First-principles data

crystal	space group	case	functional	remark	result	experiment
AlNaSi	P4/nmm, no. 129	+1.5% biaxial strain in the (001) plane	DFT-LDA	-	volume 20.2 Å³/atom	unstrained AlNaSi (P4/nmm): volume 21.03 Å³/atom (diffraction)
Mo2SeTe3	-	sheet, +1% uniaxial strain along a shortest lattice vector, other dimensions held	DFT (PBEsol)	doubtful	valence band maximum below the vacuum level 5.16 eV	-
SnCu	P6/mmm, no. 191	+2.4% biaxial strain in the (0001) plane	DFT (PBEsol)	-	length of lattice vector a 5.476 Å; unit-cell parameter c 4.384 Å; density ρ 7.973 g/cm³; average nearest-neighbor distance ⟨d_NN⟩ 2.709 Å; shortest Sn–neighbor distance in the first coordination shell 2.703 Å; longest Sn–X distance (X = first-shell neighbor) 3.162 Å	-
Al2GaPAs2	P3m1, no. 156	-	hybrid DFT (HSE06)	-	theoretical minimum direct energy gap 2.153 eV	-
Mn3Fe2	I4/mmm, no. 139	-	DFT (PBE)	not the ground state	net magnetization 1.43 μB/atom	-
ordered Ga0.25Al0.75N	P-43m, no. 215	at 12 GPa	PBEsol+D3	-	theoretical minimum direct energy gap 3.357 eV	Ga0.25Al0.75N (alloy, P63mc): band gap 5.2 eV (film, doped, 295 K, photoluminescence)
NiMn3	Pm-3m, no. 221	-	DFT (r2SCAN)	doubtful	N(E) within ~0.2 eV of E_F 1.232 states/eV per atom; mean Fermi velocity ⟨v_F⟩ 2.919 10⁵ m/s	-
MoW2Si6	C222, no. 21	-1% biaxial strain in the (010) plane	DFT (PBEsol)	-	length of lattice vector a 4.530 Å; b-axis length 7.977 Å; unit-cell parameter c 6.527 Å; density ρ 8.901 g/cm³; average nearest-neighbor distance ⟨d_NN⟩ 2.532 Å; shortest Mo–neighbor distance in the first coordination shell 2.541 Å	-
Al2Th3	P4/mbm, no. 127	+1.5% biaxial strain in the (001) plane	DFT (PBEsol)	without LO-TO splitting	maximum zone-center phonon frequency (no LO-TO splitting) 308 cm^-1	-
CdSrF4	R-3m, no. 166	at 8 GPa	DFT (PBEsol)	-	minimum optical phonon frequency ω_min at the Γ point (imaginary modes negative) 85.89 cm^-1; average ε_∞ 2.582; orientationally averaged refractive index in the long-wavelength limit 1.607; extraordinary minus ordinary refractive index -0.010	-
chromium disulfide	-	nanosheet	DFT (PBEsol)	-	valence band maximum below the vacuum level 5.92 eV	-
LaNiCoGe2	I-4m2	-	PET-OMat-S (machine-learned potential)	-	minimum optical phonon frequency ω_min at the Γ point (imaginary modes negative) 97.15 cm^-1	-